crystal  space group  functional  volume [Å³ per atom]  experiment
Li3TaSe4  P-43m  r2SCAN+rVV10  29.6  -
CuInHfS4  Imma  r2SCAN+rVV10  20.3  -
HfTa3PbB4  Cmcm  r2SCAN meta-GGA  13.6  -
Y5Ru3  P4/ncc  r2SCAN meta-GGA  23.3  -
Hf2Zr4Pb2SnC4  P-6m2  DFT (PBEsol)  17.1  -
LiAgIn2S4  I-42m  r2SCAN+rVV10  23.2  -
Lu5Cu4Zr10N20  Cm  r2SCAN meta-GGA  12.8  -
Ag2ZnO2  P41212  HSE06 hybrid DFT  14.4  -
Hf4Zr16O37S  P1  r2SCAN meta-GGA  12.4  -
Y12Si24N43  Cmm2  r2SCAN meta-GGA  11.9  -
Mg2V2C  P-3m1  DFT-LDA  14.3  -
NiPdAl2Si2  P-4m2  r2SCAN meta-GGA  14.9  -
Ti9C4O2  P-3c1  r2SCAN meta-GGA  11.6  -
In  Cmcm  r2SCAN+rVV10  26.4  In (I4/mmm): volume 26.14 Å³/atom (diffraction)
CsIn2Te4  C2/m  r2SCAN+rVV10  38.9  -
ThNi3  R-3m  r2SCAN+rVV10  14.6  -
Mg4Re2Te3O20  P-3  r2SCAN+rVV10  12.2  -
VFe2Zn  Fm-3m  r2SCAN meta-GGA  12.7  -
LiCu3ZnSi2S7  Cc  r2SCAN meta-GGA  18.1  -
Cu3MgCdIn3Si4S16  Pc  r2SCAN meta-GGA  22.2  -
BeZnGe2As4  I-42m  r2SCAN+rVV10  20.8  -
CdSiAs2  P-4m2  r2SCAN+rVV10  23.7  -
Ti3B27O9N25  P1  r2SCAN meta-GGA  9.8  -
CaOsSi2  Cmcm  r2SCAN meta-GGA  18.6  -
TlBiO3  Pcca  r2SCAN+rVV10  16.2  -
V4Ga2C3  P63/mmc  r2SCAN meta-GGA  11.2  -
Ag2BeSiTe4  I-4  r2SCAN meta-GGA  28.1  -
AgBeGaTe3  P212121  r2SCAN+rVV10  28.4  -
La6Zr21C26  Fm-3m  r2SCAN meta-GGA  14.5  -
La3CrRu9Rh2As36  P-3  r2SCAN meta-GGA  18.4  -
CaSiO3  I4/mcm  r2SCAN meta-GGA  9.1  CaSiO3 (P-1): volume 13.36 Å³/atom (diffraction)
Sm(HCO2)3  R3m  r2SCAN+rVV10  9.7  volume 9.81 Å³/atom (293 K, diffraction)